compound	symmetry	system	theory	E_vac − E_VBM [eV]	measured
monoclinic Ni3O16P4Sn	Pm	(10-1) slab, top layer a half layer of O, then NiO, from the bulk band edges	r2SCAN meta-GGA	7.35	-
triclinic GaS2	P-1	(11-1) slab, top layer S, then Ga, from the bulk band edges	HSE06 hybrid DFT	6.75	-
wurtzite CdSe	P63mc	(21-30) surface, ending in CdSe over CdSe, from the bulk band edges	r²SCAN+rVV10	5.99	CdSe (P63mc): ionisation energy = 6.62 eV (photoemission)
triclinic AgScCr2O8·2H2O	P-1	(001) slab, top layer a half layer of Ag, then O, from the bulk band edges	r2SCAN meta-GGA	6.96	-
tetragonal MgN2Zr	I4_1/amd	(101) slab, top layer MgN, then ZrN, from the bulk band edges	r2SCAN meta-GGA	4.24	-
tetragonal Ba3Mo2O7	I4/mmm	(105) slab, top layer O, then a half layer of O, O and Ba, from the bulk band edges	r²SCAN+U	3.84	-
orthorhombic calcium thiosilicate	Pnma	(010) slab, top layer a half layer of Ca, then S, from the bulk band edges	r2SCAN meta-GGA	5.33	-
monoclinic Ca2LaO6Sb	P2_1/c	(010) slab, top layer O, then O and O, from the bulk band edges	r2SCAN meta-GGA	5.84	-